Simulation summary

[SevenNet-l3i5 (machine-learned potential)] Ag3Lu2Y (P4/mmm): bulk modulus = 71 GPa
[PET-OMat-S (machine-learned potential)] Pd4MnTi3 (P4/mmm): bulk modulus = 156 GPa
[r2SCAN] AgZrHf (P4/mmm): bulk modulus = 115 GPa
[EAM (force field)] Co2NiCu4 (P1): bulk modulus = 131 GPa
[PET-OMat-S (machine-learned potential)] Mn6PdPt3Ni4 (P1) (remark: not the ground state): bulk modulus = 130 GPa
[PET-MAD-S 1.6 (machine-learned potential)] Au7Al3 (C2/m): bulk modulus = 100 GPa
[LDA] CoIrMnV (Pmmm): bulk modulus = 296 GPa
[MACE-MPA-0 (machine-learned potential)] In2Au5Ag (Pmm2): bulk modulus = 98 GPa
[EAM (force field)] Ag3CuAl4 (Pmmm): bulk modulus = 114 GPa
[PBEsol] ThRhAs (F-43m), on the lattice of ThRhSb: bulk modulus = 85 GPa
[r2SCAN] In4AlP2Sb3 (Imm2), on the lattice of In4AlAs2Sb3: bulk modulus = 45 GPa
[PBEsol] SnHf2GeO8 (Cmmm), fixed Hf2TiGeO8 cell: bulk modulus = 262 GPa
[BEEF-vdW] PdK2O2 (Immm): bulk modulus = 51 GPa
[MACE-MPA-0 (machine-learned potential)] In2AlP2As (Cm): bulk modulus = 73 GPa
[MACE-MPA-0 (machine-learned potential)] CdAu6Mn (C2/m): bulk modulus = 117 GPa
[r2SCAN] InPd2Y2 (P4/mbm), fixed Np2Pd2In cell: bulk modulus = 74 GPa
[HSE06] UKF6 (R-3) (remark: doubtful): bulk modulus = 10 GPa
[PET-MAD-S 1.6 (machine-learned potential)] ZnHg2SSe2 (Cmc21): bulk modulus = 54 GPa
[GAM] Y4NO3 (Pm-3m): bulk modulus = 135 GPa
[MACE-MPA-0 (machine-learned potential)] Zn7S2Te5 (R3m): bulk modulus = 46 GPa
[MACE-MPA-0 (machine-learned potential)] Zr2FeCo (P4/mmm): bulk modulus = 127 GPa
[PBEsol] copper indium diselenide (Ima2), ordered, space group Ima2: bulk modulus = 61 GPa [experiment: CuInSe2 (chalcopyrite, I-42d): bulk modulus = 62 GPa]
[rev-vdW-DF2] Al2Zn2S2Se3 (P-3m1): bulk modulus = 42 GPa
[MACE-MPA-0 (machine-learned potential)] Ta5Ti2 (R-3m): bulk modulus = 155 GPa
[PET-MAD-S 1.6 (machine-learned potential)] Na3AsS4 (Pmn21): bulk modulus = 26 GPa
[PET-OMat-S (machine-learned potential)] ZnHgCd2Se4 (Imm2): bulk modulus = 45 GPa
[PET-OMat-S (machine-learned potential)] Mo5AlTiTa (I4mm): bulk modulus = 193 GPa
[MACE-MPA-0 (machine-learned potential)] dimolybdenum nitride (P-31m): bulk modulus = 290 GPa [experiment: Mo2N (phase not stated): bulk modulus = 301 GPa]
[HSE06+D3(BJ)] As (Pm-3m) (remark: doubtful): bulk modulus = 97 GPa [experiment: As (R-3m): bulk modulus = 41.2 GPa (single crystal, single-crystal X-ray diffraction in helium at room temperature)]
[HSE06] tricopper silicide (Fm-3m), fixed Fe3Si cell: bulk modulus = 154 GPa
[PBEsol] InPd5Lu4 (P4/mmm): bulk modulus = 116 GPa
[Stillinger-Weber (force field)] Hg3Cd2Te5 (I-4m2): bulk modulus = 42 GPa